Simulation summary

[r2SCAN+rVV10] RbNaInAlF6 (F-43m): net magnetic moment = 0.00 μB per atom
[optB86b-vdW] LiAlNb2TeSe3Cl3 (R3): net magnetic moment = 0.00 μB per atom
[DFT (r2SCAN)] Zr3Ti2Si3 (Fmm2), (101) surface: surface energy = 1.90 J/m²
[DFT (r2SCAN)] La7Gd9Si8O40 (P1): formation energy = -3.59 eV per atom
[hybrid DFT (HSE06)] Li2ZnSe2 (Pmn21): theoretical band gap = 3.20 eV
[r2SCAN+rVV10] GaGe3 (I-42d): shear modulus = 16 GPa, Young's modulus = 45 GPa
[r2SCAN+rVV10] Cu12Cd6Sn5MoTe18Se5Br (P1): bulk modulus = 50 GPa
[DFT (r2SCAN)] Cs2NiPt3Ge4 (P1): density = 8.54 g/cm³, energy above competing phases = 91 meV/atom, cohesive energy = 4.22 eV/atom, states at Fermi level = 0.39 per eV per atom
[r2SCAN+rVV10] NdCoGe (P4/nmm): bulk modulus = 80 GPa
[DFT (r2SCAN)] Y2ZrN3 (P63/mmc): formation energy = -1.90 eV per atom
[DFT (r2SCAN)] NiPtSi (P4/nmm): shear modulus = 78 GPa, Young's modulus = 210 GPa
[r2SCANh] SrBi12Sc10ZrO36 (P1): net magnetic moment = 0.00 μB per atom
[DFT (r2SCAN)] calcium thorium phosphate (CaTh(PO4)2) (Pc): formation energy = -3.21 eV per atom
[r2SCAN+rVV10] Rb2LiSbCl6 (Fm-3m): density = 3.12 g/cm³, energy above competing phases = 17 meV/atom, cohesive energy = 3.18 eV/atom
[HSEsol] nickel(II) metavanadate (NiV2O6) (Pbcn): volume = 12.6 Å³ per atom [experimental value: NiV2O6 (P-1): volume 10.88 Å³/atom (diffraction)]
[DFT (r2SCAN)] Sc5Al (P-6m2): net magnetic moment = 0.00 μB per atom